Calculated properties

Q: What does PBEsol, at 300 K with vibrations give for tetragonal B1 Ge1 Li1 O4 (space group I-4)?
A: The vibrationally corrected PBEsol equilibrium volume at 300 K is 10.19 A^3/atom.
As measured, it has a volume of 9.99 Å³/atom (diffraction).

Task: estimate the PBE result for tetragonal B2 Rh5 Sc3 (space group P4/mbm).
Answer: ΔE_f -0.88 eV atom⁻¹

Task: estimate the DD-r²SCANH with spin-orbit coupling result for hexagonal Lu1 N3 Zn3 (space group P63/mmc).
Answer: calculated energy gap 1.68 eV

Task: estimate the PBE result for tetragonal Au6 In1 Y1 (space group P4/mmm).
Answer: bulk modulus B 102 GPa

Task: estimate the GW (G0W0@r²SCAN) result for TlRhSn2S6 (space group C2/m) (start: r²SCAN).
Answer: calculated energy gap 1.91 eV

Task: estimate the HSE06 result for orthorhombic As1 Ge1 Mg1 P1 (space group I212121).
Answer: calculated energy gap 1.96 eV

Task: estimate the r²SCAN+rVV10 result for rhombohedral Au1 Na4 Sb2 (space group R-3m).
Answer: atomic volume 30.5 A^3/atom

Task: estimate the r2SCAN result for tetragonal Fe3 Sb1 (space group I4/mmm).
Answer: ΔE_f 0.14 eV atom⁻¹